DFT results

According to GGA-PBE, a 2D sheet of NbV3S4Se4 has a DOS within ~0.4 eV of EF of 0.584 states/eV per atom, a spin polarisation near the Fermi level of 24.21 % and a largest local magnetic moment (spin contribution) of 0.913 μ_B. According to GGA-PBE, a gallium substitutional on silicon (Ga_Si) in VCoSi [F-43m] (1 out of 8) has an energy of substitution of 1.59 eV. At the GGA-PBE level, the (110) face of Ti2HfCN2 [I4/mmm] (thickness t = 6.6 Å) shows a surface energy per unit area of 1.21 J m-2. In experiments on bulk SnSe2 (CdI2 type, P-3m1), the smallest direct gap is 1.62 eV (single crystal, 300 K, forbidden direct transitions, optical absorption edge). At the HSE06@PBE level, the (110) face of SnSe2 [I-42d] (thickness t = 8.9 Å) shows a computed Eg^dir of 2.175 eV. According to LDA, the (10-11) face of hexagonal NbB2 (thickness t = 16.6 Å) has a DOS within ~0.2 eV of EF of 0.282 states/eV per atom. At the PET-OMat-S (machine-learned potential) level, an indium substitutional on zinc (In_Zn) in ordered Mg0.5Zn0.5Se [P3m1] (1 out of 9) shows an energy of substitution of 0.91 eV. At the CHGNet 0.3.0 (machine-learned potential) level, the (11-20) face of MnBi [P63/mmc] (thickness t = 6.2 Å) shows a surface energy per unit area of 0.50 J m-2. At the r²SCAN level, the (110) face of quaternary Heusler VFeCoAl (thickness t = 6.0 Å) (remark: doubtful) shows a DOS within ~0.2 eV of EF of 0.700 states/eV per atom, a spin polarisation near the Fermi level of -38.61 % and a largest local magnetic moment (spin contribution) of 2.233 μ_B. In the lab, undoped GeSe (Pnma) shows a band gap of 1.0 eV (single crystal, optical absorption). At the rev-vdW-DF2 level, a neutral vacant selenium site (Va_Se) in rhombohedral GeSe (32-site supercell) shows a computed largest energy gap near the Fermi level of 0.342 eV and a computed E_gap (HOMO-LUMO) of 0.342 eV. According to rev-vdW-DF2, a 2D sheet of rhombohedral CrCl3 (number of layers: 1) has an energy of cleavage of 0.22 J m-2. At the GGA-PBEsol level, a niobium substitutional on tungsten (Nb_W) in WO3 [Pmmn] (doped at 1 in 8, biaxially strained by -1% in the (100) plane) shows an a of 5.284 Å, a b of 5.399 Å, a c of 3.875 Å, a doped-site bond distance d_avg, averaged over the 6 nearest neighbours of 1.961 Å and a volumetric strain based on volume per atom of 0.824 %. According to GGA-PBEsol, CoWP [Pnma] has a DOS within ~0.4 eV of EF of 0.640 states/eV per atom. According to LDA, the (11-20) face of ordered In0.5Ga0.5Sb0.5As0.5 [R3m] (thickness t = 4.3 Å) has a VBM depth below vacuum of 5.15 eV. When In2O3 (Ia-3) is measured, the ionisation energy is 8.15 eV. According to GGA-PBEsol, the (0001) surface of corundum-type In2O3 [R-3c] (9.7 Å film) has a VBM depth below vacuum of 6.62 eV. According to r2SCAN+rVV10, CrB-type SrSi (remark: doubtful) has an average Fermi velocity of 3.761 10⁵ m/s. At the vdW-DF-C09 level, the (110) face of L10 NiPt (thickness t = 11.4 Å) (remark: doubtful: it includes the strain energy of another functional's geometry) shows a surface energy per unit area of 2.85 J m-2.